Computed values

Crystal	Symmetry	System	Functional	Remark	Maximum zone-center phonon frequency (no LO-TO splitting) [cm^-1]	expt.
CdZn4Te5	P3m1	-	DFT-PBEsol	without LO-TO splitting	200	-
La4N2S3	C2/c	-	DFT-HSE06	without LO-TO splitting	550	-
La₂ZnHfO₆	R-3, rhombohedral	on the lattice of La2ZnPtO6	DFT-PBEsol	without LO-TO splitting	750	-
ordered Ge₀.₂Si₀.₈	I-4m2, tetragonal	at 0.5 GPa	DFT-HSE06	without LO-TO splitting	513	-
Bi₂Si₂O₇	C2/m, monoclinic	at 6 GPa	DFT-r2SCAN	without LO-TO splitting	1035	-
SrMg2PtPb	I4mm	-	DFT-PBEsol	without LO-TO splitting	267	-
CsNaLiTaS₄	I-4, tetragonal	at 4 GPa	DFT-PBEsol	without LO-TO splitting	443	-
CaAuZn₂Pb	I4mm, tetragonal	-	DFT-HSE06	without LO-TO splitting	145	-
MgZrO3	R32	-	DFT-r2SCAN	without LO-TO splitting	743	-
Pt	P6₃/mmc, hexagonal	-	DFT-PBEsol	without LO-TO splitting	190	-
LuMgNO	P4/mmm	on the lattice of LuFeNO	PET-OMat-S (machine-learned potential)	without LO-TO splitting	552	-
hexagonal WSi₂	P6₂22, hexagonal	-	DFT-PBEsol	without LO-TO splitting	419	WSi2 (I4/mmm): highest zone-centre phonon 450 cm⁻¹ (film, Raman scattering)